In the lab, CrSiTe3 (R-3) shows a smallest direct gap of 1.2 eV and a band gap of 0.4 eV (layered rhombohedral R-3, single crystal, 300 K, UV-visible absorption).
Q: What does HSE06 hybrid DFT give for CrSiTe3 [R-3]?
A: The computed smallest direct band-gap energy Eg,dir is 1.28 eV and the computed band gap with SOC is 0.68 eV.

Q: What does HSE06 hybrid DFT give for hexagonal Nb3YSe6 [P6_3/mcm, hexagonal]?
A: The computed smallest direct band-gap energy Eg,dir is 1.31 eV and the computed band gap with SOC is 0.73 eV.

Q: What does HSE06 hybrid DFT give for Sr3Ca2Bi4 [P21/c]?
A: The computed smallest direct band-gap energy Eg,dir is 0.48 eV, the computed band gap with SOC is 0.23 eV and the computed minimum vertical band gap in the presence of SOC is 0.36 eV.

Task: estimate the HSE06 hybrid DFT result for orthorhombic ZnYKTe3 [Cmcm, orthorhombic].
Answer: computed smallest direct band-gap energy Eg,dir 2.13 eV, computed band gap with SOC 1.82 eV and computed minimum vertical band gap in the presence of SOC 1.88 eV

Experimentally, SnTiO3 (R-3) has a band gap of 1.82 eV (powder, diffuse reflectance).
Q: What does GW (G₀W₀@r2SCAN) give for ilmenite SnTiO3?
A: The computed smallest direct band-gap energy Eg,dir is 2.96 eV, the quasiparticle weight at the valence band maximum is 0.78, the quasiparticle weight at the conduction band minimum is 0.74, the computed band gap with SOC is 2.51 eV and the computed minimum vertical band gap in the presence of SOC is 2.92 eV.

Q: What does HSE06 hybrid DFT give for monoclinic HoNaP2O7 [P2_1/c, monoclinic] (remark: 4f levels left out)?
A: The computed smallest direct band-gap energy Eg,dir is 7.33 eV.

Q: What does HSE06 hybrid DFT give for monoclinic Ba4CmIr3O12 [C2/m, monoclinic]?
A: The computed smallest direct band-gap energy Eg,dir is 0.78 eV.

Q: What does HSE06 hybrid DFT give for monoclinic ErI3O9 [P2_1/c, monoclinic] (remark: 4f levels left out)?
A: The computed smallest direct band-gap energy Eg,dir is 5.16 eV, the computed band gap with SOC is 5.06 eV and the computed minimum vertical band gap in the presence of SOC is 5.06 eV.

Task: estimate the HSE06 hybrid DFT result for K2PdO3 [P63/mcm].
Answer: computed smallest direct band-gap energy Eg,dir 3.46 eV and computed band gap with SOC 3.34 eV

Task: estimate the HSE06 hybrid DFT result for Na2CaIrO4 [P2/m].
Answer: computed smallest direct band-gap energy Eg,dir 1.36 eV

Task: estimate the HSE06 hybrid DFT result for triclinic C16H24B2P2 [P-1, triclinic].
Answer: computed smallest direct band-gap energy Eg,dir 5.04 eV and computed band gap with SOC 5.00 eV

Q: What does HSE06 hybrid DFT give for CaSc2Se4 [Cmcm]?
A: The computed smallest direct band-gap energy Eg,dir is 1.86 eV and the computed band gap with SOC is 1.24 eV.

Q: What does HSE06 hybrid DFT give for rhombohedral FrFeSe2O8 [R-3, rhombohedral]?
A: The computed smallest direct band-gap energy Eg,dir is 4.04 eV and the computed band gap with SOC is 3.98 eV.

Q: What does HSE06 hybrid DFT give for monoclinic Nb3Li2NaN6 [C2/m, monoclinic]?
A: The computed smallest direct band-gap energy Eg,dir is 2.09 eV and the computed band gap with SOC is 1.85 eV.

Task: estimate the HSE06 hybrid DFT result for orthorhombic CsLi2N3H6 [Cmcm, orthorhombic].
Answer: computed smallest direct band-gap energy Eg,dir 3.68 eV and computed band gap with SOC 3.68 eV

Q: What does HSE06 hybrid DFT give for tetragonal KRbH2Cl4 [I422, tetragonal]?
A: The computed smallest direct band-gap energy Eg,dir is 6.77 eV and the computed band gap with SOC is 6.74 eV.

Q: What does HSE06 hybrid DFT give for monoclinic UCs3Cl6 [P2_1/c, monoclinic]?
A: The computed smallest direct band-gap energy Eg,dir is 2.94 eV.

Task: estimate the HSE06 hybrid DFT result for MnH10C8O12 [P-1].
Answer: computed smallest direct band-gap energy Eg,dir 3.95 eV

Q: What does HSE06 hybrid DFT give for monoclinic Sn2Mg2K3Rb [Pm, monoclinic]?
A: The computed smallest direct band-gap energy Eg,dir is 0.77 eV, the computed band gap with SOC is 0.45 eV and the computed minimum vertical band gap in the presence of SOC is 0.73 eV.

Task: estimate the HSE06 hybrid DFT result for triclinic C12H10CoN4O6V2 [P-1, triclinic].
Answer: computed smallest direct band-gap energy Eg,dir 3.10 eV

Q: What does HSE06 hybrid DFT give for trigonal PdMnCl6 [P-31m, trigonal]?
A: The computed smallest direct band-gap energy Eg,dir is 1.85 eV.

Task: estimate the HSE06 hybrid DFT result for cubic Zr6CoBr15 [Im-3m, cubic].
Answer: computed smallest direct band-gap energy Eg,dir 1.69 eV and computed band gap with SOC 1.66 eV

When AgI (P63mc) is measured, the band gap is 2.8 eV. When AgI (wurtzite, P63mc) is measured, the band gap is 2.8 eV (300 K).
Task: estimate the HSE06 hybrid DFT result for tetragonal silver iodide [P4/nmm, tetragonal].
Answer: computed smallest direct band-gap energy Eg,dir 2.38 eV, computed band gap with SOC 2.06 eV and computed minimum vertical band gap in the presence of SOC 2.06 eV

Task: estimate the HSE06 hybrid DFT result for β-barium hexafluorozirconate.
Answer: computed smallest direct band-gap energy Eg,dir 8.77 eV and computed band gap with SOC 8.70 eV

Task: estimate the HSE06 hybrid DFT result for Cs3KHg2H8 [P-3m1].
Answer: computed smallest direct band-gap energy Eg,dir 4.26 eV, computed band gap with SOC 4.22 eV and computed minimum vertical band gap in the presence of SOC 4.22 eV

Q: What does r2SCAN meta-GGA give for Ag2Sc2SnS6 [C2/m]?
A: The computed smallest direct band-gap energy Eg,dir is 1.11 eV and the computed band gap with SOC is 0.91 eV.

Experiment gives Sr2Ta2O7 (Cmcm) a band gap of 4.6 eV and a band gap of 4.6 eV (powder).
Q: What does GW (G₀W₀@r2SCAN) give for Sr2Ta2O7 [Cmc21]?
A: The computed smallest direct band-gap energy Eg,dir is 5.12 eV, the quasiparticle weight at the valence band maximum is 0.76, the quasiparticle weight at the conduction band minimum is 0.82, the computed band gap with SOC is 5.05 eV and the computed minimum vertical band gap in the presence of SOC is 5.08 eV.

Q: What does HSE06 hybrid DFT give for trigonal LaSiBO5 [P3_1, trigonal]?
A: The computed smallest direct band-gap energy Eg,dir is 7.18 eV and the computed band gap with SOC is 7.13 eV.

Task: estimate the HSE06 hybrid DFT result for trigonal In3SBr7 [P3m1, trigonal].
Answer: computed smallest direct band-gap energy Eg,dir 3.32 eV, computed band gap with SOC 3.18 eV and computed minimum vertical band gap in the presence of SOC 3.19 eV

Q: What does HSE06 hybrid DFT give for monoclinic CrLiRbCl6 [C2, monoclinic]?
A: The computed smallest direct band-gap energy Eg,dir is 1.37 eV.

Task: estimate the HSE06 hybrid DFT result for tetragonal RuNiLaBaO6 [I-4, tetragonal].
Answer: computed smallest direct band-gap energy Eg,dir 2.58 eV

Task: estimate the HSE06 hybrid DFT result for tetragonal MnCsBr2Cl [P4/mmm, tetragonal].
Answer: computed smallest direct band-gap energy Eg,dir 4.50 eV